MgCu2In (space group P6_3/mmc)
functional: SG4
N(E) within ~0.4 eV of EF: 0.286 states/eV per atom

famatinite-type InGa3N4, (1 0 0) surface, 11.6 Å thick layer
functional: HSE06
calculated electronic band gap: 1.46 eV
experiment: InGa3N4 (alloy, P63mc): band gap 2.55 eV (film, 105 nm, 295 K, optical transmission)

HfAu5 (space group C2/m), (100) surface, 13.2 Å film
functional: r2SCAN+SOC
N(E) within ~0.2 eV of EF: 0.421 states/eV per atom

K3PtH5 (space group P4/mbm), Fe substituting for Pt, 1 out of 4
functional: HSE06
calculated largest gap near EF: 3.132 eV
calculated E_LUMO − E_HOMO: 3.132 eV
cell spin magnetic moment: 2 Bohr magnetons
maximum site-projected spin moment: 2.038 Bohr magnetons

Ti3Se4 (space group P6_3/m), Ga substituting for Ti, 16.7% Ga-doped
functional: MS1
N(E) within ~0.4 eV of EF: 0.565 states/eV per atom

YZn2Ga (space group P6_3/mmc), (10-10) surface, 7.4 Å thick layer
functional: HSE06
N(E) within ~0.2 eV of EF: 0.357 states/eV per atom

HfNb2Ti3C6 (space group C2/m), B substituting for C (site 2 of 2), 1 out of 18
functional: LDA
N(E) within ~0.4 eV of EF: 0.276 states/eV per atom

LaCuCoP2 (space group I-4m2)
functional: PBEsol
N(E) within ~0.2 eV of EF: 0.618 states/eV per atom

NbRuRhPt (space group Pmmm), neutral Ru-site vacancy, 32-atom cell, μi = μi(pure element)
functional: PBEsol
defect formation enthalpy ΔHf: 2.00 eV

TiNbAl2 (space group P4/mmm), neutral Ti on the Al site, 32-atom supercell
functional: PBEsol+DMFT
long-time d-shell moment in the paramagnet (maximum over sites): 0.207 Bohr magnetons
largest instantaneous d-shell moment m_inst: 1.728 Bohr magnetons

V2Cr3 (space group I4/mmm)
functional: AM05
N(E) within ~0.4 eV of EF: 0.777 states/eV per atom

TiNi8 (space group I4/mmm), (1 0 1) surface, 12.7 Å thick layer
functional: PBEsol
surface energy per unit area: 2.80 J/m²

U2TlSe6 (space group Immm), (100) surface, 3.9 Å film
functional: PBEsol
surface energy per unit area: 0.59 J/m²

Si3C (space group P-6m2)
functional: PBEsol
N(E) within ~0.4 eV of EF: 0.204 states/eV per atom

Bi2S3 (space group P-1), neutral Bi vacancy (site 3 of 3), 30-atom cell
functional: r²SCAN
remark: doubtful
cell spin magnetic moment: 0.334 Bohr magnetons
maximum site-projected spin moment: 0.052 Bohr magnetons

Ba2SnGe (space group Amm2), (0 1 0) surface, 5.2 Å thick layer
functional: r2SCAN+rVV10
remark: doubtful: it includes the strain energy of another functional's geometry
surface energy per unit area: 0.69 J/m²